r2SCAN run on D019 WCo3 (P6_3/mmc, no. 194), +2.4% (0001) biaxial strain finished: mean density of states in a window of roughly ±0.2 eV centred on EF = 0.609 states/eV per atom, spin polarization near EF = 22.67 %, highest spin moment of any atom = 0.736 Bohr magnetons
PBEsol run on ytterbium manganese germanide (YbMn2Ge2) (I4/mmm, no. 139) (remark: not the ground state; 4f moments left out) finished: mean density of states in a window of roughly ±0.2 eV centred on EF = 0.615 states/eV per atom, spin polarization near EF = -22.48 %, highest spin moment of any atom = 2.098 Bohr magnetons [experiment: ordered moment 3.03 μB (powder, for Mn, 10 K, neutron diffraction)]